Computed values

Q: What does r²SCAN give for AgLi2CuS2 (P-6m2) (remark: doubtful: it includes the strain energy of another functional's geometry)?
A: The formation energy is -0.66 eV/atom.

Task: estimate the HSE06@PBE result for a sheet of MgSn2O3 (+1% uniaxial strain along a shortest lattice vector).
Answer: computed band gap 3.19 eV

Q: What does LDA (VWN) give for a 2D sheet of Mo1 Se6 Ta1 Zr1?
A: The density of states within about 0.2 eV of the Fermi level is 0.607 states/eV per atom and the largest spin moment on one atom is 0.000 μB.

Task: estimate the r²SCAN result for Ga<sub>2</sub>NbSbO<sub>8</sub> (Cm, monoclinic).
Answer: mean distance from the Ga site to its 6 nearest neighbours 1.998 Å

Q: What does rVV10 give for SnGeBi4S8 (C2/m) (remark: without LO-TO splitting)?
A: The highest zone-center phonon frequency is 251 cm-1.

Task: estimate the r²SCAN result for Y2ZnP2Br2 (R3m).
Answer: mean electron effective mass 0.26 m_e

Q: What does LDA give for MnCoS (F-43m)?
A: The bulk modulus is 178 GPa.

Q: What does HSE06 give for ScYAl2O6 (P-3m1) (at 5 GPa)?
A: The computed band gap is 5.67 eV.

Task: estimate the Stillinger-Weber (force field) result for Zn<sub>4</sub>SSe<sub>2</sub>Te (P3m1, trigonal).
Answer: bulk modulus 85 GPa

Task: estimate the r²SCAN+rVV10 result for Sn<sub>2</sub>GeSi (P-4m2, tetragonal) (-1.5% isotropic strain within the (001) plane).
Answer: computed smallest direct gap 0.403 eV

Q: What does PET-OMAD-S (machine-learned potential) give for C15 LaIr<sub>2</sub>?
A: The volume is 18.7 Å³/atom.
Experiment gives LaIr2 (Fd-3m) a volume of 18.92 Å³/atom (diffraction).

Q: What does WC give for NiSb (F-43m, cubic)?
A: The density of states within about 0.2 eV of the Fermi level is 0.808 states/eV per atom and the mean Fermi velocity is 6.976 10⁵ m/s.